crystal  space group  case  functional  remark  result  expt.
V2Au  C2/m  -  HSE06  -  density of states within about 0.2 eV of the Fermi energy 0.630 states/eV per atom  -
Y3Pd2In3  P-62m  biaxially strained by -2.4% in the (0001) plane  HSE06  -  volume 22.9 Å3/atom  -
TlSbF6  R-3  -  LDA  -  hole effective mass (harmonic mean over directions) 4.059 mₑ; Voigt–Reuss–Hill shear modulus 14.20 GPa; modulus of elasticity (Hill average) 37.64 GPa; energy per atom referenced to the R-3m structure -17.13 meV/atom; ν (Hill average) 0.325  -
C18H16N2O4  P-1  under an applied pressure of 3 GPa  r²SCAN+D3(BJ)  -  lowest optical phonon frequency at Γ (imaginary shown as negative) 74.76 cm⁻¹  -
La2NiCuSi4  Amm2  biaxially strained by -2.4% in the (001) plane  MACE-MPA-0 (machine-learned potential)  -  E_strained − E_unstrained 10.32 meV/atom; average in-plane stress (tensile positive) -3.851 GPa  -
RuGe2  Cmce  -  PET-OMat-S (machine-learned potential)  -  volume 16.6 Å3/atom  -
InB5P3Sb3  P3m1  -  PET-OMat-S (machine-learned potential)  -  lowest optical phonon frequency at Γ (imaginary shown as negative) 20.82 cm⁻¹  -
scheelite-type KTcO4  I41/a  -  PBEsol  without LO-TO splitting  highest optical phonon frequency at Γ 922 cm⁻¹  -
C2P4O4Se3  C2/c  -  r²SCAN+D4  without LO-TO splitting  highest optical phonon frequency at Γ 1483 cm⁻¹  -
Co2NiGe3  P4/mmm  -  PET-OMat-S (machine-learned potential)  without LO-TO splitting  highest optical phonon frequency at Γ 198 cm⁻¹  -
K5HF4  R-3m  -  HSE06  -  heat of formation -2.28 eV/atom  -
HfZrVS6  P3m1  -  rev-vdW-DF2  -  maximum atom-resolved spin moment 1.125 μB  -
Fe7Ni  Cmmm  -  EAM (force field)  -  incompressibility 183 GPa  -
ZrSnSe2Te2  P2/m  in the unit cell of TiSnSe2Te2  MGGAC  -  density of states within about 0.2 eV of the Fermi energy 0.316 states/eV per atom  -
MoAg4  I4/mmm  -  HSE06  -  theoretical energy band gap 0.00 eV  -
Sc2FeAl4Sn2  I4/mmm  -  PBEsol  -  incompressibility 90 GPa  -
MgAg2Zn  P4/mmm  -  HISS  -  volume 17.1 Å3/atom  MgAg2Zn (Fm-3m): volume = 16.78 Å³/atom (diffraction)
YWO4  I41/a  under an applied pressure of 12 GPa  PBEsol  -  density of states within about 0.4 eV of the Fermi energy 0.650 states/eV per atom  -
Ca3Fe2CuO8  Pmmm  -  CHGNet 0.3.0 (machine-learned potential)  -  volume 12.0 Å3/atom  -
SiGe7  P-4m2  -  M06  -  theoretical energy band gap 1.12 eV  -
NiAg8In5  Amm2  biaxially strained by -1.5% in the (001) plane  PBEsol  -  volume 17.8 Å3/atom  -
In3As2Sb  Immm  -  PBEsol  -  density of states within about 0.2 eV of the Fermi energy 0.533 states/eV per atom  -
Ti2ZrTaW4Si4  Amm2  -  PET-MAD-S 1.6 (machine-learned potential)  without LO-TO splitting  highest optical phonon frequency at Γ 446 cm⁻¹  -
TaMnIr2  Pmmm  under an applied pressure of 8 GPa  MGGAC  not the ground state  magnetic moment 0.00 μB per atom  -
Ru3Pd3Al5Sn  Cmm2  +1% (001) biaxial strain, out-of-plane dimension fixed  MACE-MPA-0 (machine-learned potential)  -  E_strained − E_unstrained 3.664 meV/atom; average in-plane stress (tensile positive) 3.921 GPa  -
Cd2GeSe4  Aem2  -  MACE-MPA-0 (machine-learned potential)  -  volume 28.7 Å3/atom  -
CoRuCuAl2  P4mm  sheared by +5.4% between the [001] and [100] axes  WC  -  density of states within about 0.2 eV of the Fermi energy 0.709 states/eV per atom  -
Mg2Zn4Se5Te  Cm  biaxially strained by +2% in the (100) plane  HSE06  -  volume 25.8 Å3/atom  -
Sc2Zr6SO  Fm-3m  -  SevenNet-0 (machine-learned potential)  -  heat of formation -0.82 eV/atom  -
SrCa3Ir2Ag2N2  Pmna  -  HSE06  doubtful: it includes the strain energy of another functional's geometry  E − E(Fmmm ordering) -4.047 meV/atom  -
LiBiO2  P21/m  -  MACE-MPA-0+D3(BJ) (machine-learned potential)  -  heat of formation -1.68 eV/atom  -
BaAg2ZnSb  Imm2  -  r2SCAN  -  density of states within about 0.2 eV of the Fermi energy 0.287 states/eV per atom  -